At the HSE06 level, Pt5ZnAl2 (Cmmm) shows a density of states within about 0.2 eV of the Fermi level of 0.122 states/eV per atom. According to LDA, Ni2PdSn2 (P3m1) has a density of states within about 0.2 eV of the Fermi level of 0.456 states/eV per atom. According to LDA, VNi8 (I4/mmm) has a density of states within about 0.2 eV of the Fermi level of 1.332 states/eV per atom, a spin polarisation near the Fermi level of -20.74 % and a largest spin moment on one atom of 0.161 μB. According to WC, CaCuTe2 (P4/mmm) has a density of states within about 0.2 eV of the Fermi level of 0.568 states/eV per atom and a mean Fermi velocity of 4.696 10⁵ m/s. According to r²SCAN, In4BiS3 (I4/mmm) (under 3 GPa) has a density of states within about 0.2 eV of the Fermi level of 0.339 states/eV per atom. At the LDA level, Cu3In2Bi (Amm2) shows a density of states within about 0.2 eV of the Fermi level of 0.351 states/eV per atom. At the PBEsol level, Pt2NiPdGe2 (P-4m2) shows a density of states within about 0.2 eV of the Fermi level of 0.183 states/eV per atom. At the r²SCAN level, ScP (Fm-3m) (constrained to the GaP lattice) shows a density of states within about 0.2 eV of the Fermi level of 0.109 states/eV per atom, a shear modulus (Hill average) of 85.21 GPa, a Young's modulus (Hill average) of 216.3 GPa, an elastic constant C11 of 362.1 GPa, an elastic constant C12 of 53.53 GPa and an elastic constant C44 of 55.97 GPa. At the r²SCAN level, CoNiAl2 (Pmma) (constrained to the RhNiAl2 lattice) shows a density of states within about 0.2 eV of the Fermi level of 0.602 states/eV per atom. According to r²SCAN, BaGaSiF (P4/nmm) (constrained to the BaAlSiF lattice) (remark: doubtful) has a density of states within about 0.2 eV of the Fermi level of 0.111 states/eV per atom. At the PBEsol level, Pb2Sn2CdS5 (R3m) (on the lattice of Pb2Sn2ZnS5) shows a density of states within about 0.2 eV of the Fermi level of 0.025 states/eV per atom. According to MS-PBEl, TaMo7 (P4/mmm) (-2.4% uniaxial strain along [110]) (remark: doubtful) has a density of states within about 0.2 eV of the Fermi level of 0.476 states/eV per atom. At the HSE06 level, Mn2IrN (P-6m2) (remark: doubtful: a missing or small moment may come from starting with too little spin, or none) shows a density of states within about 0.2 eV of the Fermi level of 0.704 states/eV per atom and a mean Fermi velocity of 3.565 10⁵ m/s. At the r²SCAN level, AlAg2Cu5 (C2/m) (constrained to the AlNi2Cu5 lattice) shows a density of states within about 0.2 eV of the Fermi level of 0.269 states/eV per atom. At the r²SCAN level, MgHg2Se3 (P-3m1) shows a density of states within about 0.2 eV of the Fermi level of 0.389 states/eV per atom. At the HISS level, Pd2CuGa (P4/mmm) shows a density of states within about 0.2 eV of the Fermi level of 0.145 states/eV per atom. At the PBEsol level, NbIr2Cu3Al2 (P3m1) shows a density of states within about 0.2 eV of the Fermi level of 0.530 states/eV per atom. At the SOGGA level, double perovskite Ba2FeMoO6 shows a density of states within about 0.2 eV of the Fermi level of 0.194 states/eV per atom, a spin polarisation near the Fermi level of -100 % and a largest spin moment on one atom of 3.707 μB. As measured, it has an ordered moment of 4.1 μB (for Fe, give or take 0.1, at 10 K, by neutron diffraction, on a powder). According to rev-vdW-DF2, AlVSe4 (P2/m) (constrained to the AlTaSe4 lattice) has a density of states within about 0.2 eV of the Fermi level of 0.543 states/eV per atom, a spin polarisation near the Fermi level of 45.69 % and a largest spin moment on one atom of 0.595 μB. According to OFR2, InAl3N2As2 (Cmm2) (remark: doubtful: it relaxed to a cell whose proportions differ from the given one's by over 8%) has a density of states within about 0.2 eV of the Fermi level of 0.154 states/eV per atom. At the LDA level, BaPdGa6 (P4/mmm) (-1% biaxial strain in the (001) plane) (remark: doubtful) shows a density of states within about 0.2 eV of the Fermi level of 0.338 states/eV per atom. According to r²SCAN+SOC, Mg4LaAl3 (P4/mmm) has a density of states within about 0.2 eV of the Fermi level of 0.361 states/eV per atom. At the AM05 level, YGe3 (Cmcm) shows a density of states within about 0.2 eV of the Fermi level of 0.315 states/eV per atom. At the PBEsol level, TiRu3Al5 (Imm2) shows a density of states within about 0.2 eV of the Fermi level of 0.440 states/eV per atom.